Calculated properties

At the DFT (PBEsol) level, Fe3Co8Pd (P2/m, No. 10) (ε_biax = +1% in the (010) plane) shows an atomic volume of 11.1 Å^3/atom. According to DFT (PBE), MgGeO2 (C2/m, No. 12) has an atomic volume of 16.9 Å^3/atom. According to DFT (PBEsol), AuAg3In2 (P-6m2, No. 187) (lattice parameters set to AuCu3In2 values) has an average nearest-neighbor distance of 2.640 Å and an Ag-site bond distance averaged over the first neighbor shell of 2.884 Å. According to MS2, SrHg (Pm-3m, No. 221) (remark: doubtful: it includes the strain energy of another functional's geometry) has a formation energy of -0.55 eV/atom. At the DFT (PBEsol) level, Ba2LaTaO6 (R-3) shows a calculated VBM–CBM gap of 3.61 eV. According to DFT (PBEsol), LiInO2 (R-3m, No. 166) ([0001] axis strained uniaxially by -1.5%) has a lowest q = 0 optical phonon frequency ν_opt (minus sign if imaginary) of 129.5 1/cm. At the DFT (PBEsol) level, BaPbZr2O6 (Pmm2) (+1% uniaxial strain along [010], other dimensions held) shows a calculated VBM–CBM gap of 3.33 eV. At the vdW-DF-C09 level, L10 PtFe (P4/mmm) shows a magnetization M of 1.64 μB per atom. Measurements on it find a net moment of 1.7 μB/atom. According to DFT (PBEsol), Ge3Si3C2 (Pmm2) has a density of states within about 0.4 eV of the Fermi energy of 0.170 states/eV per atom. According to DFT (PBE), MgCdSn2O6 (R3) (+2% biaxial strain in the (0001) plane) has a unit-cell parameter a of 5.564 Å, a c-axis length of 14.41 Å, a density of 6.060 g/cm³, an average nearest-neighbor distance of 2.115 Å, a shortest Sn nearest-neighbour distance of 2.092 Å and a first-shell Sn bond distance (max.) of 2.168 Å. According to PBE+D3(BJ), MoN (F-43m, No. 216) has a formation energy of -0.10 eV/atom. Experiment gives MoN (phase not stated) a formation enthalpy of -70 kJ/mol. At the SCAN level, NbTi3Si4 (Pmmm, No. 47) (remark: doubtful: it includes the strain energy of another functional's geometry) shows a formation energy of -0.49 eV/atom.